PbFe12O19 (space group #194) by B3LYP => lattice parameter a 5.926 Å, c lattice constant 23.299 Å [experiment: a = 5.78, c = 23.09 Å (diffraction)]
hcp Tb (space group P63/mmc) by RPBE => lattice parameter a 3.695 Å, c lattice constant 5.749 Å [experiment: a = 3.6 Å (hexagonal)]
TiBr2 (space group P-3m1) by r²SCAN+rVV10 => lattice parameter a 3.786 Å, c lattice constant 6.273 Å [experiment: a = 3.629, c = 6.492 Å (CdI2 type)]
rock-salt LaS (space group Fm-3m) by DFT (r2SCAN) => lattice parameter a 5.887 Å [experiment: a = 5.852 Å (fcc)]
B20 CoSi (space group #198) by vdW-DF-cx => lattice parameter a 4.401 Å [experiment: a = 4.444 Å (B20)]
rutile MgF2 by hybrid DFT (HSE06) => lattice parameter a 4.644 Å, c lattice constant 3.052 Å [experiment: a = 4.621, c = 3.05 Å (sellaite, rutile type, 291 K, X-ray diffraction)]
Fe2P-type Ni2P by vdW-DF3-opt2 => lattice parameter a 5.852 Å, c lattice constant 3.351 Å [experiment: a = 5.857 Å (Fe2P type, XRD)]
Na2Ga2GeS6 (space group #43) by DFT-PBE => lattice parameter a 12.655 Å, cell length b 22.980 Å, c lattice constant 7.458 Å [experiment: a = 12.405, b = 22.73, c = 7.274 Å (293 K, diffraction, on the paper's own axes)]
Hg3AsS4Cl (space group P63mc) by vdW-DF2 => lattice parameter a 7.857 Å, c lattice constant 9.410 Å [experiment: a = 7.451, c = 9.003 Å (hexagonal)]
SrIn2O4 (space group #62) by PBE0 => lattice parameter a 9.840 Å, cell length b 3.268 Å, c lattice constant 11.509 Å [experiment: a = 9.809, b = 3.265, c = 11.449 Å (diffraction, on the paper's own axes)]
cubic BAs (space group F-43m) by PBE+D3 => lattice parameter a 4.764 Å [experiment: a = 4.783 Å (zincblende, single crystal)]
wolframite-type MnMoO4 by B3LYP => lattice parameter a 4.832 Å, cell length b 5.871 Å, c lattice constant 4.977 Å, lattice angle β 90.54 deg